{"compound": "Tl2BrCl", "space_group": "#123", "method": "PBE", "cell volume per atom [Å^3/atom]": 31.9}
{"compound": "HfSi", "space_group": "Cmmm", "method": "PBEsol", "cell volume per atom [Å^3/atom]": 16.9, "experiment": "HfSi (Pnma): volume = 16.97 Å³/atom (diffraction)"}
{"compound": "TaSi3C4", "space_group": "#8", "method": "r2SCAN", "crystallographic density Dx [g/cc]": 6.004, "mean NN distance [angstrom]": 1.788, "unit cell dimension a [angstrom]": 9.477, "unit-cell edge length b [angstrom]": 2.757, "lattice parameter c [angstrom]": 6.933, "β (conventional cell) [°]": 107.0}
{"compound": "TiZrPb2Se6", "space_group": "#8", "method": "PBEsol", "crystallographic density Dx [g/cc]": 6.232, "mean NN distance [angstrom]": 2.537, "unit cell dimension a [angstrom]": 10.56, "unit-cell edge length b [angstrom]": 10.09, "lattice parameter c [angstrom]": 5.137, "β (conventional cell) [°]": 90.78}
{"compound": "GeSi7", "space_group": "#156", "method": "PBEsol", "remark": "without LO-TO splitting", "highest optical phonon frequency at Γ [cm⁻¹]": 497}
{"compound": "hcp Cu", "space_group": "P63/mmc", "system": "at 9 GPa", "method": "PET-OMAD-S (machine-learned potential)", "lowest zone-center optical phonon frequency (negative if imaginary) [cm⁻¹]": 114.9}
{"compound": "cubic perovskite lanthanum aluminum oxide", "system": "biaxially strained by +4.5% in the (111) plane, cell otherwise fixed", "method": "PET-MAD-S 1.6 (machine-learned potential)", "lowest zone-center optical phonon frequency (negative if imaginary) [cm⁻¹]": 47.09}
{"compound": "Pb2ZrNbO6", "space_group": "P4/mmm", "method": "PBEsol", "DOS near EF (about ±0.2 eV) [states/eV per atom]": 0.323}
{"compound": "ZnMgS2", "space_group": "#115", "method": "PBEsol", "Voigt–Reuss–Hill shear modulus [GPa]": 24.13, "Hill-averaged Young's modulus [GPa]": 64.69, "single-crystal elastic constant C11 [GPa]": 109.7, "single-crystal elastic constant C12 [GPa]": 33.82, "single-crystal elastic constant C13 [GPa]": 57.88}
{"compound": "zinc-blende gallium monoarsenide", "system": "(001) plane strained biaxially by -2.4%", "method": "Tersoff (force field)", "lowest zone-center optical phonon frequency (negative if imaginary) [cm⁻¹]": 359.4}
{"compound": "TiPN3", "space_group": "#38", "method": "PBEsol", "cell volume per atom [Å^3/atom]": 12.7}
{"compound": "rhombohedral bismuth triselenide", "method": "r2SCAN+rVV10", "lowest zone-center optical phonon frequency (negative if imaginary) [cm⁻¹]": 40.19}
{"compound": "GaGdMg", "space_group": "#189", "method": "SevenNet-0 (machine-learned potential)", "cell volume per atom [Å^3/atom]": 23.3}
{"compound": "InPS4", "space_group": "#82", "method": "AM05", "hole effective mass (harmonic mean over directions) [m₀]": 0.872}
{"compound": "MoTiLi2O6", "space_group": "#148", "method": "PBE", "calculated band-gap energy [eV]": 1.76}
{"compound": "ZnPbTe2", "space_group": "#166", "method": "PBEsol", "crystallographic density Dx [g/cc]": 7.931, "mean NN distance [angstrom]": 2.952, "unit cell dimension a [angstrom]": 4.237, "lattice parameter c [angstrom]": 21.33, "average nearest-neighbor distance at the 3-coordinate Te site [angstrom]": 2.872}
{"compound": "Ga3InTe4", "space_group": "#156", "method": "PBE+D3(BJ)", "bulk modulus K [GPa]": 26}
{"compound": "manganese monotelluride", "space_group": "#194", "system": "+1% axial strain in the [11-20] direction", "method": "PBEsol", "remark": "not the ground state; doubtful", "DOS near EF (about ±0.2 eV) [states/eV per atom]": 1.007, "average Fermi velocity [10⁵ m/s]": 3.369, "spin polarisation in the vicinity of the Fermi level [%]": -35.84}
{"compound": "BaLaTi2O6", "space_group": "Fm-3m", "system": "+2.25% shear strain between [001] and [110]", "method": "PBE", "DOS near EF (about ±0.2 eV) [states/eV per atom]": 0.245}
{"compound": "HfSiC2", "space_group": "#156", "method": "SevenNet-l3i5 (machine-learned potential)", "single-crystal elastic constant C44 [GPa]": 7.16, "Poisson's ratio (Voigt–Reuss–Hill average)": 0.393}
{"compound": "HfTa3Si4", "space_group": "Pmm2", "method": "rev-vdW-DF2", "DOS near EF (about ±0.2 eV) [states/eV per atom]": 0.410}
{"compound": "MgGeN2", "space_group": "R-3m", "method": "PBE", "electron effective mass m* [m₀]": 0.39}
{"compound": "MnP-type platinum monogermanide", "system": "(001) plane strained biaxially by +0.5%", "method": "PBEsol", "maximum first-shell bond length around germanium [angstrom]": 2.671, "ε⊥ (normal to the (001) plane) [%]": -0.558}
{"compound": "Nb2PbBaO6", "space_group": "#123", "system": "P4/mmm-type order, 67% pairs of dissimilar atoms", "method": "SevenNet-0 (machine-learned potential)", "cell volume per atom [Å^3/atom]": 14.1}
{"compound": "Pd3Fe2", "space_group": "#139", "method": "PBE", "calculated band-gap energy [eV]": 0.00}
{"compound": "Pb6OTe5", "space_group": "#12", "method": "PBE", "crystallographic density Dx [g/cc]": 7.920, "mean NN distance [angstrom]": 2.953, "unit cell dimension a [angstrom]": 23.45, "unit-cell edge length b [angstrom]": 4.559, "lattice parameter c [angstrom]": 7.842, "β (conventional cell) [°]": 108.4}
{"compound": "lead zirconate titanate 50/50", "space_group": "#99", "system": "biaxially strained by +2.4% in the (001) plane, cell otherwise fixed", "method": "PET-OMat-S (machine-learned potential)", "strain energy [meV per atom]": 13.10, "⟨σ∥⟩ (tension positive) [GPa]": 5.764}
{"compound": "silicon(IV) oxide", "space_group": "#180", "system": "-0.75% axial strain in the [1-100] direction", "method": "r2SCAN+D3(BJ)", "strain energy [meV per atom]": 0.384, "tension-positive uniaxial stress [GPa]": -0.974}
{"compound": "VO2", "space_group": "I4/mmm", "system": "+2% uniaxial strain along [001]", "method": "PBEsol", "cell volume per atom [Å^3/atom]": 23.1, "experiment": "unstrained VO2 (P21/c): volume = 9.84 Å³/atom (diffraction)"}
{"compound": "InCu4V", "space_group": "#186", "method": "PBE", "calculated gap between occupied and unoccupied bands at the sampled k-points (may overestimate the band gap, reported as 0 below 0.1 eV) [eV]": 0.00}
{"compound": "CoIr2Si6", "space_group": "P-3m1", "system": "+2% uniaxial strain along [1-100]", "method": "PBE+SOC", "DOS near EF (about ±0.2 eV) [states/eV per atom]": 0.336}
{"compound": "SnTaSe4", "system": "two-dimensional crystal", "method": "PBEsol", "unit cell dimension a [angstrom]": 3.589, "unit-cell edge length b [angstrom]": 12.93, "mean NN distance [angstrom]": 2.623, "z_max − z_min of the atomic positions [angstrom]": 3.451}